Simulation summary

Q: What does PET-OMAD-S (machine-learned potential) give for cubic perovskite MgSnO3?
A: The VRH shear modulus G is 70.47 GPa, the Young's modulus E in the Hill approximation is 185.2 GPa, the single-crystal elastic constant C11 is 321.1 GPa, the single-crystal elastic constant C12 is 88.46 GPa and the single-crystal elastic constant C44 is 49.78 GPa.

Task: estimate the DFT-r2SCAN result for HfTaC2 (R-3m) (remark: doubtful: it includes the strain energy of another functional's geometry).
Answer: E_f -1.00 eV atom⁻¹

Q: What does DFT-PBEsol give for AsTe (Fm-3m) (-1% (111) biaxial strain)?
A: The theoretical VBM–CBM gap is 0.00 eV.

Task: estimate the DFT-PBE result for ZrCuAl2 (P4/nmm).
Answer: single-crystal elastic constant C33 154.0 GPa, single-crystal elastic constant C44 56.87 GPa, VRH Poisson's ratio 0.250, longitudinal wave velocity of the polycrystalline aggregate 5.970 km s⁻¹, S-wave velocity of the polycrystalline material 3.448 km s⁻¹ and elastic Debye temperature θD 444.7 K

Task: estimate the PW91 result for Pt2Ga3 (P-3m1) (on the lattice of Pt2Al3).
Answer: theoretical VBM–CBM gap 0.00 eV

Q: What does PBE0@PBE give for YLuSi2O7 (C2) (-1.5% (001) biaxial strain)?
A: The theoretical smallest direct gap is 7.558 eV.

Q: What does DFT-PBEsol give for Mg2Mn3AlSe8 (R-3m) (+2% biaxial strain in the (11-20) plane)?
A: The (11-20) out-of-plane strain is -1.896 %.

Q: What does DFT-HSE06 give for a two-dimensional crystal of Sn2Ge2P2IBr (biaxial in-plane strain ε = +1.5%)?
A: The theoretical VBM–CBM gap is 1.45 eV.

Measurements on Mn (I-43m) find a volume of 12.21 Å³/atom (298 K, diffraction).
Task: estimate the DFT (LDA) result for Mn (Im-3m).
Answer: atomic volume 10.1 Å³ per atom

Task: estimate the DFT-PBEsol result for Zn6S3Se2Te (P4/mmm) (remark: doubtful).
Answer: DOS near EF (about ±0.4 eV) 0.189 states/eV per atom

Q: What does DFT-PBEsol give for CdCrSe2 (R3m) (-2% uniaxial strain parallel to [11-20])?
A: The a-axis lattice constant is 4.158 angstrom, the lattice parameter c is 20.76 angstrom, the calculated density is 5.244 g/cc, the avg. NN distance rNN is 2.514 angstrom, the shortest center-to-vertex distance in the Cd coordination polyhedron is 2.608 angstrom and the longest Cd–neighbour distance in the first coordination sphere is 2.639 angstrom.

Q: What does DFT-PBEsol give for NiC6 (P6/mmm)?
A: The DOS near EF (about ±0.2 eV) is 0.064 states/eV per atom.

Q: What does PET-MAD-S 1.6 (machine-learned potential) give for Sr4AlNbO8 (C2/m)?
A: The VRH shear modulus G is 77.84 GPa and the Young's modulus E in the Hill approximation is 194.3 GPa.

Q: What does DFT-PBEsol give for ordered Sc0.25Al0.75N (P-43m)?
A: The theoretical smallest direct gap is 3.574 eV.

Task: estimate the DFT-PBE result for HfCo2Si2 (I4/mmm).
Answer: DOS near EF (about ±0.2 eV) 0.528 states/eV per atom

Q: What does DFT-PBEsol give for a sheet of TiSeTe (remark: without LO-TO splitting)?
A: The ω_max(Γ) is 311 1/cm.

Q: What does MACE-MPA-0 (machine-learned potential) give for CdMg4S4Te (R3m)?
A: The lowest Γ-point phonon frequency excluding acoustic modes (imaginary reported as negative) is 27.81 1/cm.

Q: What does DFT (LDA) give for BeGeF4 (Pnma)?
A: The effective mass of electrons is 1.01 m_0.

Q: What does PBE+SOC give for a two-dimensional crystal of ordered GaSe0.5S0.5 (biaxial in-plane strain ε = +3%)?
A: The effective mass of electrons is 0.18 m_0.

Q: What does GFN1-xTB (tight binding) give for Sn3Ge6Si (R3m) (remark: without LO-TO splitting)?
A: The ω_max(Γ) is 363 1/cm.

Q: What does PBE+D3(BJ) give for Ag2GaAlO4 (C2/m) (at 5 GPa)?
A: The effective mass of electrons is 0.27 m_0.

Q: What does DFT-PBEsol give for Cs3LuI3Br3 (R3m) (pressure: 1 GPa)?
A: The a-axis lattice constant is 8.892 angstrom, the lattice parameter c is 19.79 angstrom, the calculated density is 4.389 g/cc, the avg. NN distance rNN is 3.036 angstrom and the mean first-shell distance at the I site is 2.921 angstrom.

Task: estimate the DFT-PBE result for LuBi2O4Br (P4/mmm).
Answer: E_f -2.03 eV atom⁻¹

Q: What does DFT-PBE give for HfSiCSn (P3m1)?
A: The DOS near EF (about ±0.4 eV) is 0.512 states/eV per atom.